First-principles data

Calculations on MnHg3Se4 [P-43m] (magnetic moments reversed on every other (110) plane) with WC yield a total magnetic moment per atom of 0.0 μB per atom.
With HSE06 hybrid DFT, we obtain for NpIr2Si2 [P4/nmm] (uniaxially strained by +2.25% along [001]) (remark: not the ground state) a total magnetic moment per atom of 0.8 μB per atom.
Calculations on Fe3Co3Ni2 [Fmmm] with r2SCAN meta-GGA (remark: doubtful: it relaxed to a cell whose proportions differ from the given one's by over 8%) yield a total magnetic moment per atom of 2.0 μB per atom.
Calculations on RuCo4NiGa2 [R-3m] (constrained to the RuCo4NiAl2 lattice) with r2SCAN meta-GGA yield a total magnetic moment per atom of 1.0 μB per atom.
Calculations on NiCuF6 [R-3] with r2SCAN meta-GGA (remark: doubtful) yield a total magnetic moment per atom of 0.1 μB per atom.
With DFT (PBEsol), we obtain for dicobalt boride (Co2B) [I4/mcm] (-1.2% equibiaxial strain in (001)) a total magnetic moment per atom of 0.6 μB per atom. In the lab, unstrained Co2B (I4/mcm) shows a saturation moment per atom of 0.5222 μB (single crystal, easy-axis spontaneous magnetization from Arrott-Belov plots).
Calculations on TaW2Co [Fm-3m] with DFT-LDA (remark: not the ground state) yield a total magnetic moment per atom of 0.3 μB per atom.
With r2SCAN meta-GGA, we obtain for PdCo2Pt5Ni2 [P2/m] a total magnetic moment per atom of 0.8 μB per atom.
Calculations on CrWN2 [Cm] with r2SCAN meta-GGA yield a total magnetic moment per atom of 0.0 μB per atom.
Calculations on BaCo2Si [P6_3/mmc] (under biaxial strain of -3.6% in the (0001) plane, other dimensions fixed) with DFT (PBEsol) yield a total magnetic moment per atom of 0.2 μB per atom.
With WC, we obtain for CrTe2F [R-3m] a total magnetic moment per atom of 0.7 μB per atom.
Calculations on Ag2TlFeS4 [I-4] with PBEsol+SOC yield a total magnetic moment per atom of 0.5 μB per atom.
With DFT-LDA, we obtain for HfMn2Al5 [I4/mmm] a total magnetic moment per atom of 0.0 μB per atom.
With DFT-LDA, we obtain for VCu8 [I4/mmm] a total magnetic moment per atom of 0.3 μB per atom.
Calculations on DyTi2InGa3 [Fmm2] (+5.4% shear, axes [001] and [010]) with DFT (PBEsol) (remark: doubtful: the cells may be in different spin or electronic states, so their differences needn't come from the stated change) yield a total magnetic moment per atom of 0.7 μB per atom.
With DFT (PBEsol), we obtain for Ca2CrVO6 [C2/m] (on the lattice of Ca2CrTaO6) a total magnetic moment per atom of 0.3 μB per atom.